DFT results

## CeRhAs (#62)
r²SCAN+rVV10 results
elastic constant C33: 219 GPa
elastic constant C44: 32.1 GPa
elastic constant C66: 41.6 GPa

## CrOCl (#59)
optB86b-vdW results
elastic constant C33: 30.8 GPa
elastic constant C44: 13.5 GPa
elastic constant C66: 43.9 GPa

## Ca₂CuO₃ (#71)
GGA-PBEsol results
elastic constant C33: 279 GPa
elastic constant C44: 104 GPa
elastic constant C66: 40.0 GPa

## zincochromite (ZnCr₂O₄)
RPBE results
elastic constant C33: 234 GPa
elastic constant C44: 75.3 GPa
elastic constant C66: 75.3 GPa

## rock-salt KF
PBE+D3 results
elastic constant C33: 70.5 GPa
elastic constant C44: 12.9 GPa
elastic constant C66: 12.9 GPa
lab value: C44 12.5 GPa (rocksalt)

## AlB2-type CrB₂
optB86b-vdW results
elastic constant C33: 442 GPa
elastic constant C44: 153 GPa
elastic constant C66: 236 GPa
lab value: C33 343.3 GPa (single crystal, 300 K, rectangular parallelepiped resonance), C44 143.1 GPa (single crystal, 300 K, rectangular parallelepiped resonance), C66 233.2 GPa (single crystal, 300 K, rectangular parallelepiped resonance)

## PtAs2 (Pa-3)
revPBE results
elastic constant C33: 279 GPa
elastic constant C44: 65.0 GPa
elastic constant C66: 65.0 GPa

## hcp Tm
GGA-PBEsol results
elastic constant C33: 97.3 GPa
elastic constant C44: 31.8 GPa
elastic constant C66: 32.5 GPa
lab value: C33 81.5 GPa (ultrasonic velocities at room temperature), C44 28.2 GPa (ultrasonic velocities at room temperature)

## matlockite-type PbBrF
AM05 results
elastic constant C33: 14.5 GPa
elastic constant C44: 16.2 GPa
elastic constant C66: 27.2 GPa

## hexagonal close-packed Tl
OFR2 results
elastic constant C33: 56.2 GPa
elastic constant C44: 7.9 GPa
elastic constant C66: 3.5 GPa
lab value: C33 54.9 GPa (α-Tl, hcp), C44 7.2 GPa (hexagonal, single crystal, 298 K), C66 2.7 GPa (hexagonal, single crystal, 298 K)

## rock-salt PbTe
HSE06+D3 results
elastic constant C33: 142 GPa
elastic constant C44: 15.9 GPa
elastic constant C66: 15.9 GPa
lab value: C44 13.22 GPa (altaite, 298 K)

## Mg48Si34O85(OH)62 (Pm)
HSE06+D3 results
elastic constant C33: 190 GPa
elastic constant C44: 71.5 GPa
elastic constant C66: 18.2 GPa

## hP12-WB₂
revPBE+D3 results
elastic constant C33: 721 GPa
elastic constant C44: 253 GPa
elastic constant C66: 241 GPa

## yttrium aluminum garnet (Y₃Al₅O₁₂)
GGA-PBE results
elastic constant C33: 300 GPa
elastic constant C44: 105 GPa
elastic constant C66: 105 GPa
lab value: C44 115 GPa (ultrasonic velocities)

## ZB InAs
HSE06+D3 results
elastic constant C33: 91.1 GPa
elastic constant C44: 42.3 GPa
elastic constant C66: 42.3 GPa
lab value: C44 39.6 GPa (cubic ZnS structure)

## Os (#194)
r²SCAN+rVV10 results
elastic constant C33: 912 GPa
elastic constant C44: 281 GPa
elastic constant C66: 281 GPa
lab value: C33 819.9 GPa (single crystal, 300 K), C44 270 GPa (single crystal), C66 268 GPa (single crystal)